{"compound": "monoclinic Ga2CaO4", "method": "r2SCAN", "incompressibility [GPa]": 86}
{"compound": "MnAlSi", "space_group": "P4/nmm", "method": "r2SCAN", "incompressibility [GPa]": 135}
{"compound": "BaCsP", "space_group": "Pnma", "method": "r2SCAN+rVV10", "incompressibility [GPa]": 24}
{"compound": "KH", "space_group": "Fm-3m", "method": "r2SCAN", "incompressibility [GPa]": 15, "lab value": "bulk modulus 15.6 GPa (powder, high-pressure X-ray diffraction)"}
{"compound": "ordered GeSe0.5S0.5", "space_group": "P2_1/m", "method": "r2SCAN+rVV10", "incompressibility [GPa]": 28}
{"compound": "ZrInY2N2", "space_group": "P6_3/mmc", "method": "PBEsol", "incompressibility [GPa]": 124}
{"compound": "Y2CTe", "space_group": "R-3m", "method": "r2SCAN+rVV10", "incompressibility [GPa]": 93}
{"compound": "NOP2F11", "space_group": "P1", "method": "r2SCAN+rVV10", "incompressibility [GPa]": 11}
{"compound": "Ta6CaO12", "space_group": "Imm2", "method": "r2SCAN", "incompressibility [GPa]": 189}
{"compound": "Al2O3", "space_group": "Pna21", "method": "r2SCAN", "incompressibility [GPa]": 223, "lab value": "Al2O3 (corundum, R-3c): bulk modulus 257 GPa (298 K, isothermal, K' fixed at 4)"}
{"compound": "Zn2La", "space_group": "P6_3/mmc", "method": "r2SCAN", "incompressibility [GPa]": 60}
{"compound": "Mn3Pb9O16", "space_group": "P-4n2", "method": "r2SCAN", "incompressibility [GPa]": 65}